{"compound": "Mn2Ga5", "space_group": "P4/mbm, No. 127", "method": "HISS", "calculated band gap [eV]": 0.00}
{"compound": "(010) MnFe3Co surface", "space_group": "Cm, No. 8", "system": "3.9 Å thick", "method": "HSE06", "calculated band gap [eV]": 0.00}
{"compound": "(001) YScN2 surface", "space_group": "I4_1/amd, No. 141", "system": "7.0 Å thick", "method": "TASK", "calculated band gap [eV]": 1.19}
{"compound": "(100) Ir3Co surface", "space_group": "Imm2, No. 44", "system": "8.1 Å thick", "method": "HSE12s", "calculated band gap [eV]": 0.00}
{"compound": "PtPd4Bi", "space_group": "C2/m, No. 12", "method": "MS0", "calculated band gap [eV]": 0.00}
{"compound": "Ac2Cu2O5", "space_group": "C2/m", "system": "(100) surface, 12.7 Å film", "method": "HSE06", "calculated band gap [eV]": 0.00}
{"compound": "(010) CuAlSSe surface", "space_group": "Cc, No. 9", "system": "3.8 Å thick", "method": "HISS", "calculated band gap [eV]": 4.14}
{"compound": "In4AsSb3", "space_group": "C2/m", "method": "r2SCAN+D3(BJ)-ATM", "calculated band gap [eV]": 0.00}
{"compound": "HfTaNb", "space_group": "I4mm", "system": "(100) surface, 5.0 Å film", "method": "HISS", "calculated band gap [eV]": 0.00}
{"compound": "YSc3AlN5", "space_group": "Imm2", "method": "HLE17", "calculated band gap [eV]": 0.77}
{"compound": "CrIr5", "space_group": "Cmmm", "system": "(010) surface, 5.7 Å film", "method": "HSE06", "calculated band gap [eV]": 0.00}
{"compound": "(110) Au5Zn2Al2 surface", "space_group": "C2/m, No. 12", "system": "8.2 Å thick", "method": "HSE06", "calculated band gap [eV]": 0.00}
{"compound": "CdSnAsSb", "space_group": "Cm, No. 8", "method": "HSE06", "calculated band gap [eV]": 0.00}
{"compound": "(110) Sc3NiZn2 surface", "space_group": "P4/mmm, No. 123", "system": "9.1 Å thick", "method": "HSE06", "calculated band gap [eV]": 0.00}
{"compound": "(100) In3Al2P4As surface", "space_group": "Imm2, No. 44", "system": "8.1 Å thick", "method": "PBEsol", "calculated band gap [eV]": 1.16}
{"compound": "(11-20) Na2CdSTe surface", "space_group": "P3m1, No. 156", "system": "6.8 Å thick", "method": "MS-PBEl", "calculated band gap [eV]": 2.07}
{"compound": "Rh3Pt7", "space_group": "C2/m, No. 12", "method": "HISS", "calculated band gap [eV]": 0.00}
{"compound": "La2CuSn6", "space_group": "Amm2, No. 38", "method": "MS-PBEl", "calculated band gap [eV]": 0.00}
{"compound": "(100) In2Ga3AsSb4 surface", "space_group": "Imm2, No. 44", "system": "6.6 Å thick", "method": "HSE03", "calculated band gap [eV]": 0.34}
{"compound": "Al2SiSe", "space_group": "I-42d, No. 122", "method": "HSE06", "calculated band gap [eV]": 1.78}
{"compound": "LaGa4Al", "space_group": "Cmcm, No. 63", "method": "r2SCAN+SOC", "calculated band gap [eV]": 0.00}
{"compound": "Cs2FeH4", "space_group": "I4/mmm", "method": "r²SCAN", "remark": "doubtful", "calculated band gap [eV]": 0.00}
{"compound": "(010) LuH2O2Cl surface", "space_group": "P2_1/m, No. 11", "system": "3.5 Å thick", "method": "optB88-vdW", "calculated band gap [eV]": 4.80}
{"compound": "Sc6Te3S2", "space_group": "C2, No. 5", "method": "HSEsol+SOC", "calculated band gap [eV]": 0.00}
{"compound": "(101) MoCo3Al2 surface", "space_group": "P4/mmm, No. 123", "system": "13.1 Å thick", "method": "HSE06", "calculated band gap [eV]": 0.00}
{"compound": "K2CuCoH6", "system": "(11-20)-oriented film, thickness: approx. 11 Å, indexing: ordered cell, substitution: F for outermost H", "method": "HSE06", "calculated band gap [eV]": 2.33}
{"compound": "HfZrSSe3", "space_group": "Cm", "system": "sheet, 2 layers", "method": "HISS", "calculated band gap [eV]": 1.60}
{"compound": "CaLaS2", "system": "(110) film, about 12 Å thick ({100} on the underlying cubic axes), with Mg for the outermost Ca", "method": "PBEsol+SOC", "calculated band gap [eV]": 0.00}
{"compound": "PbHf3O7", "space_group": "P2_1/m, No. 11", "method": "MGGAC", "calculated band gap [eV]": 3.61}
{"compound": "Ag3BrI2", "space_group": "Imm2", "method": "HSEsol", "calculated band gap [eV]": 2.27}
{"compound": "(100) LiAuS2 surface", "space_group": "C2/m, No. 12", "system": "13.4 Å thick", "method": "HSEsol", "calculated band gap [eV]": 1.10}
{"compound": "α-ZrNCl", "space_group": "Pmmn, No. 59", "system": "2D form, 3 monolayers", "method": "GW (G0W0@r2SCAN)", "calculated band gap [eV]": 3.07, "expt.": "bulk ZrNCl (R-3m): band gap = 3.0 eV"}